Simulation summary

HfRuBr6 [P-31m, No. 162], lattice parameters set to HfRuI6 values; rev-vdW-DF2; computed electronic band gap: 1.4 eV
Ta2Re2STe7 [P3m1, No. 156]; hybrid DFT (HSE06); computed electronic band gap: 0.0 eV
YNi3B2 [P6/mmm, No. 191]; DFT (PBEsol); computed electronic band gap: 0.0 eV
C6H4N2O [P21/c, No. 14], external pressure of 1 GPa; rVV10; computed electronic band gap: 2.3 eV
Ba3Ti2O7 [Imm2, No. 44], (010) plane strained biaxially by -3%, remaining dimensions unchanged; rSCAN; computed electronic band gap: 2.4 eV
Cs2InBiBr6 [Fm-3m, No. 225], (001) plane strained biaxially by +2%, remaining dimensions unchanged; DFT (PBEsol); computed electronic band gap: 0.6 eV
Hf2NbSnS8 [P2/m, No. 10], -1% strain applied along the [001] axis; HSE06+D3(BJ); computed electronic band gap: 0.0 eV
ErZrCo2 [Fm-3m, No. 225], under biaxial strain of -1.5% in the (110) plane; DFT (PBEsol); computed electronic band gap: 0.0 eV
Mg2SiTe4 [I-42m, No. 121]; revTPSS; computed electronic band gap: 1.7 eV
C4H5BrN2O [P-1], -3% biaxial strain in the (001) plane, other dimensions held; r²SCANh; computed electronic band gap: 4.9 eV
Al2B3As3Sb2 [Imm2], +3% uniaxial strain along [010]; hybrid DFT (HSE06); computed electronic band gap: 0.0 eV
CaFeAs2O6 [R3, No. 146]; PBEsol+DMFT; computed electronic band gap: 0.0 eV
Nb2Ru5Al [Pmmm, No. 47], lattice parameters set to Nb2Ru5Co values; DFT (PBEsol); computed electronic band gap: 0.0 eV
C [R-3m, No. 166], -0.5% strain applied along the [0001] axis; vdW-DF3-opt1; computed electronic band gap: 0.0 eV [experimental value: unstrained C (diamond, Fd-3m): band gap = 5.4 eV (0 K)]
Rb2CoF6 [Fm-3m]; AM05; computed electronic band gap: 0.0 eV
Mn6O [P-31m, No. 162]; LDA+U; computed electronic band gap: 0.0 eV
Mo5Ge3 [I4/mcm, No. 140], -1.5% strain applied along the [001] axis; hybrid DFT (HSE06); computed electronic band gap: 0.0 eV [experimental value: unstrained Mo5Ge3 (I4/mcm): band gap = 0 eV (metallic, no gap)]
Heusler Ni2CuSn; PBEsol+DMFT; computed electronic band gap: 0.0 eV
In3Al4P4Sb3 [R3m, No. 160]; DFT-LDA; computed electronic band gap: 0.0 eV
Sn4B2TeSe [P-6m2, No. 187]; hybrid DFT (HSE06); computed electronic band gap: 0.0 eV
ZrTiGeSi3 [C2, No. 5], +3.6% strain applied along the [001] axis; revTPSS; computed electronic band gap: 0.0 eV
Mg2Ga [P-62m, No. 189]; DFT (PBEsol); computed electronic band gap: 0.0 eV
FeCoIn [I4mm]; DFT-LDA; computed electronic band gap: 0.0 eV
HfTaW2C4 [C2/m, No. 12], under biaxial strain of +1.6% in the (001) plane; DFT (r2SCAN); computed electronic band gap: 0.0 eV
C4H2N2O4 [P21/c, No. 14], external pressure of 4.5 GPa; sX-LDA; computed electronic band gap: 3.6 eV
Zr4S2Se5Te [P3m1, No. 156], under biaxial strain of -0.5% in the (0001) plane; HSE06+D3(BJ); computed electronic band gap: 0.0 eV
C6H6Se4 [P21, No. 4], external pressure of 2 GPa; rVV10; computed electronic band gap: 0.6 eV
SnTe2 [P63mc, No. 186], under biaxial strain of -1% in the (0001) plane; rev-vdW-DF2 (remark: doubtful: it relaxed to a cell whose proportions differ from the given one's by over 8%); computed electronic band gap: 0.0 eV
Ni2AgCu5 [Pmm2], -3% uniaxial strain along [100]; hybrid DFT (HSE06); computed electronic band gap: 0.0 eV
tetragonal InTe [I4/mcm, No. 140], +0.8% strain applied along the [001] axis; hybrid DFT (HSE06); computed electronic band gap: 0.4 eV [experimental value: unstrained InTe (I4/mcm): band gap = 0.22 eV (polycrystal, optical absorption)]
Rb2PbTe2 [Ibam, No. 72], (001) plane strained biaxially by +1.5%, remaining dimensions unchanged; hybrid DFT (HSE06); computed electronic band gap: 1.9 eV
RbNa2MnO4 [I-4, No. 82], lattice parameters set to RbNa2ReO4 values; rMS-RPBEl; computed electronic band gap: 1.8 eV